formula & space group & case & lab value & method & remark & result \\
\hline
CsInCl2 & Cmcm & - & - & PET-MAD-S 1.6 (machine-learned potential) & - & frequency of the lowest Γ-point optical mode (negative values denote imaginary frequencies) -82.86 cm⁻¹ \\
hafnium zirconium oxide HfZr$_{2}$O$_{6}$ & C2, monoclinic & - & - & GGA-PBE & doubtful & hole conductivity effective mass (directional harmonic mean) 2.158 mₑ \\
sodium mercury scandium telluride NaHgSc$_{2}$Te$_{4}$ & P4/mmm, tetragonal & - & - & AM05 & - & formation energy -0.8 eV/atom \\
lithium calcium silicate & P3$_{1}$21, trigonal & under uniaxial strain of +2.4% in the [0001] direction & unstrained Li2CaSiO4 (I-42m): volume 10.33 Å³/atom (diffraction) & GGA-PBEsol & - & cell volume per atom 11 Å3/atom \\